{"formula": "AlInP₂", "sg": "Pmc2₁", "xc": "GFN1-xTB (tight binding)", "atomic volume [Å3/atom]": 23.7}
{"formula": "CaMg₂Sb₂", "sg": "P-3m1", "xc": "DFT-r2SCAN", "hole effective mass m_h* harmonically averaged over directions [m₀]": 0.244}
{"formula": "CoFeNiPd", "sg": "Pmmm", "xc": "LAK", "magnetic moment [μ_B/atom]": 1.48, "measured": "Fe0.25Co0.25Ni0.25Pd0.25 (alloy, Fm-3m): saturation moment per atom = 1.478 μB (magnetization isotherm at 50 K)"}
{"formula": "BiScSe₂Te", "case": "nanosheet, bilayer, one layer rotated by 180°, Te over deeper-lying Se", "xc": "DFT (LDA)", "interlayer binding energy E_b of the two sheets [J/m²]": 0.273}